Calculated properties

formula & symmetry & system & method & effective mass of electrons [mₑ] & experiment \\
\hline
cubic SrTiO3 & Pm-3m & -1.2% uniaxial strain along [110] & PBEsol & 0.54 & SrTiO3 (Pm-3m): electron mass = 1.8 mₑ (roughly, a density-of-states mass, at light doping, below 9 K, from the electronic specific heat, on Nb-doped single crystals) \\
InGaO$_3$ & No. 161 & biaxial ε$_∥$ = +3%, (0001) plane & PBEsol & 0.15 & - \\
Li3PS4 & I-42m & at 5 GPa & PBEsol & 0.51 & - \\
Be$_2$AsI & No. 156 & - & LDA (VWN) & 0.40 & - \\